First-principles data

| Crystal | Space group | System | Theory | Magnetic moment per atom [Bohr magnetons per atom] | experimental value |
|---|---|---|---|---|---|
| Fe8 Hf6 Si7 V8 | No. 225 | - | DFT-PBE | 0.00 | - |
| Nb1 O4 V1 | No. 113 | cell parameters taken from TaNbO4 | DFT-PBE | 0.33 | - |
| Nd2AlGaO6 | R-3 | +1.5% biaxial strain in the (0001) plane | PW91 | 0.60 | - |
| As1 I1 Ni2 | - | ultrathin sheet | DFT-PBEsol | 0.29 | - |
| Na2TaVO6 | P4/mmm | - | PBE+U | 0.00 | - |
| Fe3Ni3Si2 | Pmmm | - | DFT-r2SCAN | 1.00 | - |
| Fe2 Ni8 Pd1 Pt1 | No. 10 | - | DFT-PBE | 0.95 | - |
| Ru2Ir2Co | R3m | +4.5% uniaxial strain along [0001] | BLYP | 0.30 | - |
| Pb2 S6 Ti1 V1 | No. 25 | - | DFT-HSE06 | 0.10 | - |
| Cu1 Fe1 Se1 Te1 | No. 25 | -0.8% (001) biaxial strain | DFT (LDA) | 0.00 | - |
| VSn2S6 | P-3m1 | - | DFT-r2SCAN | 0.11 | - |
| C15 ZrCo2 | Fd-3m | spins alternating (001) planes | DFT-PBE | 0.00 | - |
| Bi1 Mn1 Na1 | No. 129 | +1.5% (110) biaxial strain | DFT-r2SCAN | 0.00 | - |
| V2GeO2 | - | sheet | DFT-PBEsol | 0.38 | - |
| Fe4 Mn1 Nb1 | No. 187 | - | DFT-PBE | 1.59 | - |
| Fe3 Hg1 Ni4 | No. 47 | +1.6% (001) biaxial strain | vdW-DF-cx | 1.29 | - |
| PtNi | R-3m | on the lattice of PtCu | DFT-PBE | 0.49 | unstrained PtNi (disordered, Fm-3m): saturation moment per atom = 0.25 μB (disordered, vibrating sample magnetometer) |
| Cl1 I1 Ni1 | No. 160 | P = 4 GPa | DFT-r2SCAN | 0.67 | - |
| 1T-FeCl2 | P-3m1 | started as C2/m | r2SCAN+rVV10 | 1.33 | FeCl2 (R-3m): saturation moment per atom = 1.467 μB (single crystal, in a saturating field, 4.2 K, saturation magnetisation above the metamagnetic transition) |
| Fe1 Ni1 | No. 187 | -0.8% [1-100] uniaxial strain | DFT-PBE | 1.60 | unstrained Fe1 Ni1 (alloy, Fm-3m): saturation moment per atom = 1.64 μB (magnetic induction) |
| Fe1 Ni5 | No. 164 | - | DFT-r2SCAN | 1.07 | - |
| As2 Ba1 Mn2 | No. 139 | -1% (001) biaxial strain | DFT-PBEsol | 0.00 | - |
| Ni2HfTiO6 | R3 | +1.6% biaxial strain in the (0001) plane | LDA+U | 0.40 | - |
| Ge2 Mn2 O7 Zn1 | No. 113 | - | PBE+U | 0.00 | - |
| Co1 Cs2 O6 Ti2 | No. 20 | - | DFT-r2SCAN | 0.27 | - |
| Hf2 Ni7 V1 | No. 2 | - | DFT-PBE | 0.00 | - |
| B4 C1 Co10 Te1 | No. 97 | -2% (001) biaxial strain | DFT-PBE | 0.19 | - |
| Hf9Ru4Fe | P63/mmc | - | DFT-PBE | 0.00 | - |
| Co3 Mn2 Ni3 | No. 25 | sheared by +6.75% between the [100] and [001] axes | DFT-PBEsol | 0.86 | - |
| antiperovskite Co3GaN | - | - | RPBE | 0.59 | - |
| S2 Se4 V3 | - | ultrathin sheet, cell parameters taken from Sn3Se4S2 | DFT-r2SCAN | 0.33 | - |
| Re1 Te4 V1 | No. 187 | P = 0.5 GPa | rVV10 | 0.17 | - |